At the HISS level, K2Li2HfS4 (C2/m) shows a bulk modulus of 41 GPa.
At the r²SCAN+rVV10 level, PSiF7 (P-1) shows a bulk modulus of 11 GPa.
According to DFT-r2SCAN, NbAgGe2 (P4/nmm) has a bulk modulus of 135 GPa.
According to rVV10, Br1 F1 Pb1 (Cmcm) (initial symmetry P21/m) has a bulk modulus of 23 GPa.
According to DFT-r2SCAN, Ir1 O6 Ta2 (P-3m1) has a bulk modulus of 276 GPa.
According to DFT-PBEsol, Co2 Pt7 (Fmmm) has a bulk modulus of 271 GPa.
According to EAM (force field), Pd7 W1 (I4/mmm) has a bulk modulus of 174 GPa.
According to PET-MAD-S 1.6 (machine-learned potential), Al1 Rh2 Ta1 (P4/mmm) has a bulk modulus of 204 GPa.
At the DFT-r2SCAN level, Ag2CaCl4 (C2/m) shows a bulk modulus of 25 GPa.
According to DFT (LDA), rock-salt scandium antimonide has a bulk modulus of 78 GPa. In the lab, it shows a bulk modulus of 58 GPa.
At the PET-OMAD-S (machine-learned potential) level, copper niobium selenide (I-42m) shows a bulk modulus of 75 GPa.
At the DFT-PBEsol level, Ag1 Mg1 Rb1 Te2 (I-4m2) shows a bulk modulus of 23 GPa.
At the PET-MAD-S 1.6 (machine-learned potential) level, Cs2AgAuTe2 (P-6m2) shows a bulk modulus of 25 GPa.
According to PET-OMAD-S (machine-learned potential), HfNb4 (C2/m) (on the lattice of TiNb4) has a bulk modulus of 159 GPa.
According to DFT-r2SCAN, Al2Se3S2 (Cm) has a bulk modulus of 23 GPa.
According to DFT-PBEsol, Ni4 S4 Zr1 (I-42m) has a bulk modulus of 116 GPa.
At the PET-OMAD-S (machine-learned potential) level, Ti5ZnSi2 (I4/mmm) shows a bulk modulus of 117 GPa.
According to DFT-r2SCAN, Be2 Bi1 P3 Sn2 (C2) has a bulk modulus of 68 GPa.
According to DFT-HSE06, Ag1 Al1 Pd1 Zn1 (F-43m) (lattice fixed to that of PdAgZnIn) has a bulk modulus of 67 GPa.
At the MACE-MPA-0 (machine-learned potential) level, Al2 Pt1 Sc6 (P-62m) shows a bulk modulus of 64 GPa.
At the DFT-r2SCAN level, In4AlP4Sb (Imm2) shows a bulk modulus of 66 GPa.
According to PET-OMat-S (machine-learned potential), Cr2 Cu2 S5 Sr2 Te1 (Pm) (lattice fixed to that of Ba₂Cu₂Cr₂TeS₅) has a bulk modulus of 38 GPa.
At the PET-OMat-S (machine-learned potential) level, Sr4CoAg3 (R-3m) (remark: not the ground state) shows a bulk modulus of 26 GPa.
At the DFT-PBEsol level, Ba2 Cd1 Sr1 Te4 (P2/m) shows a bulk modulus of 36 GPa.
At the DFT-PBEsol level, Al1 Cr4 (I4/m) shows a bulk modulus of 236 GPa.
At the PET-OMAD-S (machine-learned potential) level, Au2 Cu4 Sn3 (C2/m) shows a bulk modulus of 93 GPa.
At the PET-OMat-S (machine-learned potential) level, Co1 Fe3 Ni4 (P4/mmm) shows a bulk modulus of 175 GPa.
According to r²SCAN+D3(BJ), alpha-oxygen (initial symmetry C2/m) has a bulk modulus of 4 GPa. Experiment gives it a bulk modulus of 3.6 GPa (at 8 K, from the isothermal compressibility).
According to PET-OMat-S (machine-learned potential), MgMn6Se5Te2 (R3m) has a bulk modulus of 42 GPa.
According to PET-OMAD-S (machine-learned potential), ZnIrBr6 (P3) has a bulk modulus of 19 GPa.
According to DFT-PBEsol, Co1 Ga2 Ti1 (Cmcm) has a bulk modulus of 152 GPa.
According to DFT-PBEsol, Pd4 Sn1 U1 (F-43m) (remark: doubtful) has a bulk modulus of 162 GPa.